Simulation summary

inverse spinel Co2SnO4 (Imma)
functional: HSE03
remark: not the ground state
net magnetization: 0.9 μB per atom

Dy2 Ir1 Ni1 (Fm-3m)
functional: PBEsol
net magnetization: 2.4 μB per atom

F4 K1 Na1 Ni1 (I4mm), +2.4% (001) biaxial strain
functional: HSE03
net magnetization: 0.3 μB per atom

Mn2Fe3Pt3 (Pmm2)
functional: LDA
remark: doubtful
net magnetization: 0.6 μB per atom

Al1 Ce1 Sn1 (I4$_{1}$md), -2.4% (001) biaxial strain
functional: vdW-DF-cx
net magnetization: 0.3 μB per atom

Eu1 Te1 (Fm-3m)
functional: revPBE+U
net magnetization: 3.5 μB per atom

Ba2 Fe1 Mn1 O6 (P4/mmm)
functional: PBE
net magnetization: 0.7 μB per atom

Co3 Fe4 Pt1 (Cmmm), uniaxial strain ε = +2% along [010]
functional: PBE
net magnetization: 2.1 μB per atom

Fe3 Si1 (Pm-3n)
functional: PBE
net magnetization: 1.6 μB per atom
measured: Fe3 Si1 (D0_3 (AlFe3 type), Fm-3m): saturation moment per atom = 1.21 μB (6.5 K)

Cu1 Fe1 Ni6 (Cmmm)
functional: PBE
net magnetization: 0.8 μB per atom

alpha-CoSO$_{4}$, external pressure of 4.5 GPa
functional: r²SCAN
net magnetization: 0.5 μB per atom

Co (Fm-3m)
functional: PBE
net magnetization: 1.6 μB per atom
measured: saturation moment per atom = 1.753 μB (fcc, 0 K)

Fe1 Li2 Te2 (P-4m2), magnetic moments reversed on every other (110) plane
functional: r²SCAN
net magnetization: 0.0 μB per atom

stannite Cu$_{2}$MnSnS$_{4}$, +1.5% (100) biaxial strain
functional: PBEsol
net magnetization: 0.6 μB per atom
measured: unstrained Cu2MnSnS4 (I-42m): saturation moment per atom = 0.5875 μB (in a saturating field, 1.4 K, vibrating-sample magnetometry)

Fe8 Ni3 Pt1 (P-3m1), uniaxial strain ε = +0.75% along [0001]
functional: PBEsol
net magnetization: 1.9 μB per atom

As1 Mn1 Na1 (P4/nmm), +2.4% (110) biaxial strain
functional: LDA
net magnetization: 0.0 μB per atom

O6 Sr1 Ti2 Zr1 (P4/mmm), external pressure of 12 GPa
functional: r²SCAN
remark: doubtful
net magnetization: 0.0 μB per atom

ordered Mg$_{0.5}$Cd$_{0.5}$Co$_{2}$O$_{3}$ (P3m1), +2.25% (0001) biaxial strain
functional: PW91
net magnetization: 1.0 μB per atom

Ag3 Mg2 O6 V1 (Fddd)
functional: r²SCAN
net magnetization: 0.0 μB per atom

Co1 F4 Li1 (P2$_{1}$/c), uniaxial strain ε = -2% along [100]
functional: PBE
remark: not the ground state
net magnetization: 0.7 μB per atom

O8 Pt3 Rh1 (P2/m)
functional: PBEsol
net magnetization: 0.1 μB per atom

Ni1 Rh2 (P-3m1)
functional: r²SCAN
net magnetization: 0.5 μB per atom

Co1 Na2 Ni1 O4 (P-3m1), -0.8% (0001) biaxial strain
functional: PBEsol
net magnetization: 0.1 μB per atom

Mo2 Nb1 Re1 S8 (P-6m2), -1.5% biaxial strain parallel to (0001), zero out-of-plane strain
functional: PBE+D3(BJ)
net magnetization: 0.0 μB per atom